First-principles data

| Formula | Symmetry | Method | Volume per atom [A^3/atom] | expt. |
|---|---|---|---|---|
| KNa3P6 | Fmm2 | r2SCAN+rVV10 | 23.1 | - |
| UOsSi | P63/mmc | r2SCAN | 18.3 | - |
| tetragonal LiOH | No. 91 | optB86b-vdW | 7.8 | LiOH (P4/nmm): volume = 9.08 Å³/atom (diffraction) |
| tetragonal thallium lead magnesium telluride Tl2PbMgTe4 | No. 121 | r2SCAN+rVV10 | 32.8 | - |